Simulation summary

Calculations on SnZn2SiO6 (space group R3, No. 146) ((11-20) in-plane biaxial strain of +2%) with LDA yield a directionally averaged hole effective mass (harmonic mean) of 2.186 m_0, an elastic strain energy of 8.478 meV/atom and a direction-averaged in-plane stress σ_ip (positive for tension) of 6.813 GPa.
With LDA, we obtain for bismuth oxyselenide (space group I4/mmm, No. 139) (remark: doubtful: the gap is so narrow that the bands may be inverted) a directionally averaged hole effective mass (harmonic mean) of 0.477 m_0. In the lab, it shows a hole mass of 2.41 m_e (single crystal, longitudinal, ARPES).
Calculations on AlSc3N4 (space group P21/m, No. 11) with r2SCAN yield a directionally averaged hole effective mass (harmonic mean) of 0.418 m_0.
Calculations on BST50 (space group R3m, No. 160) with optB88-vdW yield a directionally averaged hole effective mass (harmonic mean) of 1.374 m_0.
With LDA, we obtain for Rh2O3(II)-type indium oxide ((001) in-plane biaxial strain of +0.5%) (remark: doubtful) a directionally averaged hole effective mass (harmonic mean) of 2.268 m_0.
Calculations on GaCuSiO4 (space group Cc, No. 9) ((001) in-plane biaxial strain of +0.5%) with PBE yield a directionally averaged hole effective mass (harmonic mean) of 3.284 m_0, an elastic strain energy of 0.282 meV/atom and a direction-averaged in-plane stress σ_ip (positive for tension) of 0.747 GPa.
Calculations on TiPbSr2O6 (space group P4/mmm, No. 123) with PBEsol (remark: doubtful) yield a directionally averaged hole effective mass (harmonic mean) of 0.528 m_0.
With PBE, we obtain for HfKAsCl2 (space group P-6m2, No. 187) a directionally averaged hole effective mass (harmonic mean) of 1.675 m_0.
Calculations on AlIn2As3 (space group I-4m2, No. 119) with LDA yield a directionally averaged hole effective mass (harmonic mean) of 0.062 m_0.
Calculations on magnesium titanate (space group C2/m, No. 12) ((001) in-plane biaxial strain of +3%) with PBE yield a directionally averaged hole effective mass (harmonic mean) of 2.989 m_0.
With PBE, we obtain for SnSi2Ge3 (space group Cc) (-1.5% biaxial strain in the (001) plane) a directionally averaged hole effective mass (harmonic mean) of 0.088 m_0, an elastic strain energy of 5.728 meV/atom and a direction-averaged in-plane stress σ_ip (positive for tension) of -2.486 GPa.
Calculations on CdZnMg4O6 (space group Pm, No. 6) ((001) in-plane biaxial strain of -0.5%) with PBE (remark: doubtful) yield a directionally averaged hole effective mass (harmonic mean) of 1.571 m_0.
Calculations on an isolated sheet of MoWSe4 (ε_biax = +1% in plane) with PBE yield a directionally averaged hole effective mass (harmonic mean) of 0.524 m_0, an elastic strain energy of 2.437 meV/atom and an average in-plane stress σ_2D (+ tensile, − compressive) of 1.329 N/m.
With PBE, we obtain for Ge3Si3N8 (space group C2) (-2% biaxial strain in the (100) plane) (remark: doubtful) a directionally averaged hole effective mass (harmonic mean) of 1.352 m_0.
With PBEsol, we obtain for Ti2ZrO6 (space group C2, No. 5) ((100) in-plane biaxial strain of -1.5%) (remark: doubtful) a directionally averaged hole effective mass (harmonic mean) of 2.198 m_0.
With LDA, we obtain for selenium (space group P3121, No. 152) ((0001) in-plane biaxial strain of +1.5%) a directionally averaged hole effective mass (harmonic mean) of 0.193 m_0, an elastic strain energy of 1.136 meV/atom and a direction-averaged in-plane stress σ_ip (positive for tension) of 0.604 GPa. In the lab, unstrained Se (trigonal, P3121) shows a hole mass of 1.4 m_e (density-of-states).
Calculations on Cu2InAlS4 (space group P-3m1) with PBE yield a directionally averaged hole effective mass (harmonic mean) of 0.786 m_0, a Voigt–Reuss–Hill shear modulus of 18.35 GPa, a Young's modulus (Voigt–Reuss–Hill average) of 50.36 GPa, an elastic stiffness c11 of 83.80 GPa and an elastic stiffness c12 of 34.30 GPa.
Calculations on SnCdO2 (space group P4mm, No. 99) with r2SCAN+rVV10 yield a directionally averaged hole effective mass (harmonic mean) of 0.768 m_0.
With PBE, we obtain for SiO2 (space group P6222) (+3% biaxial strain in the (10-10) plane, other dimensions held) (remark: doubtful) a directionally averaged hole effective mass (harmonic mean) of 2.738 m_0.
Calculations on lead chloride (space group P42/mnm, No. 136) (keeping the CaCl2 lattice) with r2SCAN yield a directionally averaged hole effective mass (harmonic mean) of 0.876 m_0.
With PBE, we obtain for MgKCO3F (space group P-6m2, No. 187) (remark: doubtful) a directionally averaged hole effective mass (harmonic mean) of 1.753 m_0.
Calculations on AlB5P6 (space group Cm, No. 8) (under uniaxial strain of +1.6% in the [100] direction, other dimensions fixed) with PBE yield a directionally averaged hole effective mass (harmonic mean) of 0.307 m_0, an elastic strain energy of 3.043 meV/atom and a σ (uniaxial, tension positive) of 4.699 GPa.
With PBEsol, we obtain for Sc2GaAlO6 (space group R3) a directionally averaged hole effective mass (harmonic mean) of 1.561 m_0.
Calculations on AlGaMgO4 (space group Imma, No. 74) with PBEsol yield a directionally averaged hole effective mass (harmonic mean) of 1.624 m_0.
With PBE, we obtain for SnSiC2 (space group P3m1, No. 156) a directionally averaged hole effective mass (harmonic mean) of 0.472 m_0.
Calculations on YGa2N3 (space group Immm) with PBE (remark: doubtful) yield a directionally averaged hole effective mass (harmonic mean) of 0.300 m_0.
With r2SCAN, we obtain for HfSrN2 (space group P4/nmm, No. 129) (at 20 gigapascals) a directionally averaged hole effective mass (harmonic mean) of 0.520 m_0.
Calculations on ScAlN2 (space group P-6m2) with PBEsol yield a directionally averaged hole effective mass (harmonic mean) of 0.379 m_0.
Calculations on Sc2AlGaSb4 (space group P3m1) with PBEsol yield a directionally averaged hole effective mass (harmonic mean) of 0.203 m_0.
Calculations on ZnCdSiO4 (space group Imma, No. 74) with PBEsol yield a directionally averaged hole effective mass (harmonic mean) of 1.019 m_0.
With PBEsol, we obtain for SnTiPb2O6 (space group P4/mmm, No. 123) a directionally averaged hole effective mass (harmonic mean) of 0.468 m_0.
Calculations on tungsten trisulfide (space group P4/ncc, No. 130) with revTPSS yield a directionally averaged hole effective mass (harmonic mean) of 0.953 m_0.